DFT results

- lithium hydrogen selenide in Ama2: DFT (LDA) enthalpy of formation -0.69 eV per atom
- platinum niobium selenide PtNbSe4 in P2/m: r2SCAN+D3(BJ) enthalpy of formation -0.56 eV per atom
- Ta-Ni compound Ta4Ni3 in P6/mmm: BLYP (remark: doubtful: it includes the strain energy of another functional's geometry) enthalpy of formation -0.17 eV per atom
- CuSbS in Pmn21: WC (remark: doubtful: it includes the strain energy of another functional's geometry) enthalpy of formation -0.14 eV per atom
- Mn-Pt compound MnPt5 in Cmmm: MS-B86bl (remark: doubtful: it includes the strain energy of another functional's geometry) enthalpy of formation -0.32 eV per atom
- WNi3In2 in P4/mmm: RPA@r2SCAN enthalpy of formation 0.02 eV per atom
- dititanium nitride in P-3m1: MACE-MPA-0 (machine-learned potential) enthalpy of formation -1.34 eV per atom [experimental value: Ti2N (P42/mnm): formation enthalpy = -397.4 kJ/mol (handbook value quoted as experimental)]
- Ag-Pt-Ni-Zn compound AgPtNiZn in I-4m2: DFT-PBEsol enthalpy of formation -0.12 eV per atom
- Sr-Mg-Ag compound SrMgAg5 in I-4m2: DFT-PBEsol enthalpy of formation -0.21 eV per atom
- calcium iron ruthenium germanide CaFeRuGe2 in I-4m2: DFT-PBEsol enthalpy of formation -0.43 eV per atom
- In3B2NAs4 in R3m: DFT-PBEsol enthalpy of formation 0.24 eV per atom
- NbZrSrBaO6 in F-43m: DFT-r2SCAN enthalpy of formation -3.32 eV per atom